Computed values

| Compound | Symmetry | observed | Functional | Result |
|---|---|---|---|---|
| ordered Mg$_{0.2}$Cd$_{0.8}$Se | I-4 | - | PET-OMAD-S+D3(BJ) (machine-learned potential) | bulk modulus 55 GPa |
| ordered Mg$_{0.5}$CdZn$_{0.5}$SO | Pm | - | MACE-MPA-0 (machine-learned potential) | bulk modulus 78 GPa |
| NiAs-type RhBi | P63/mmc | volume = 20.55 Å³/atom (diffraction) | r2SCAN+SOC | volume 21 Å³ per atom |
| ZrMnAu$_{2}$Se$_{4}$ | Fmm2 | - | r²SCAN | net magnetic moment 0.0 μB per atom |